Ba2IrN6 (space group Fm-3m, #225) / MACE-MPA-0 (machine-learned potential) / volume per atom 19 Å³ per atom
Cu2NiSn (space group P4/mmm) / r2SCAN+rVV10 / volume per atom 13 Å³ per atom [observed: Cu2NiSn (Fm-3m): volume = 13.26 Å³/atom (diffraction)]
Ga4AlInN6 (space group R3, #146), (11-20) plane strained biaxially by -1% / HSE06 / lattice parameter a 5.561 Å / unit cell dimension c 15.53 Å / D_calc 5.996 g/cm3 / mean nearest-neighbour distance 1.928 Å / shortest Ga–neighbor distance in the first coordination shell 1.927 Å / largest Ga–ligand distance in the first coordination shell 1.993 Å
AlInSe3 (space group R3m, #160) / r2SCAN+rVV10 / orientationally averaged effective hole mass (harmonic average) 0.552 mₑ
ordered MnS0.5Te0.5 (space group Pmc21, #26) / MACE-MPA-0 (machine-learned potential) / volume per atom 27 Å³ per atom
Ce2CuO4 (space group I4/mmm, #139) / GGA-PBEsol / mean density of states in a window of roughly ±0.2 eV centred on EF 1.340 states/eV per atom / spin polarisation near the Fermi level 80.90 % / largest local spin magnetic moment μ_spin 0.568 μB
Ba3ZrTi2O9 (space group Amm2, #38), (001) biaxial strain, ε∥ = +1%, ε⊥ = 0 / GGA-PBEsol / strain energy per atom 2.853 meV atom⁻¹ / average in-plane stress (σxx + σyy)/2 (tensile > 0) 3.760 GPa
BaCr2O4 (space group Imma) / r²SCAN (remark: not the ground state) / magnetic moment per atom 0.0 μB/atom